DFT results

SnPbMg2Se2Te2 [P3m1], (2+2) SL | AM05 (remark: doubtful: it includes the strain energy of another functional's geometry) | ΔEf -0.64 eV/atom
Ti2AlInN [P2/c], (2+2) SL | DFT-PBEsol | ΔEf -0.95 eV/atom
FeCoNi2 [P4/mmm] | DFT-PBEsol | ΔEf -0.06 eV/atom
SrPt3B [P4mm] | DFT-HSE06 | ΔEf -0.69 eV/atom
ZrCoGe [Pnma] | SevenNet-0 (machine-learned potential) | ΔEf -0.73 eV/atom
Sr4AgAuO4F2 [C2/m] | SevenNet-l3i5 (machine-learned potential) | ΔEf -2.38 eV/atom
Cu2SnSTe2 [Imm2] | PET-OMat-S (machine-learned potential) | ΔEf -0.19 eV/atom
TaTiIr10 [Pmma], (2+2) SL | DFT-PBEsol | ΔEf -0.43 eV/atom
Nb6AlSb [F4132], 2 + 2 superlattice | OFR2 | ΔEf -0.26 eV/atom
Ti8VMo [P4/m], (1+1) SL | DFT-r2SCAN | ΔEf 0.04 eV/atom
CsRbZn2SbP [P-3m1], 2 + 2 superlattice | DFT-r2SCAN | ΔEf -0.46 eV/atom
Sr3MgSe4 [P4/mmm] | DFT (LDA) (remark: doubtful: it includes the strain energy of another functional's geometry) | ΔEf -1.81 eV/atom
Ag2SiSTe2 [Cmc21] | DFT-r2SCAN | ΔEf -0.18 eV/atom
MgYCuP2 [P3m1] | DFT-PBEsol | ΔEf -0.93 eV/atom
T-yttrium tantalate | SevenNet-0 (machine-learned potential) | ΔEf -3.28 eV/atom [observed: YTaO4 (M' monoclinic, P2/c): formation enthalpy = -2067 kJ/mol (powder, 298 K, oxide melt solution calorimetry with literature oxide enthalpies)]
MnP-type iridium monosilicide [Pnma] | RPA@r2SCAN | ΔEf -0.65 eV/atom [observed: formation enthalpy = -128 kJ/mol, or -0.661 eV/atom (298 K)]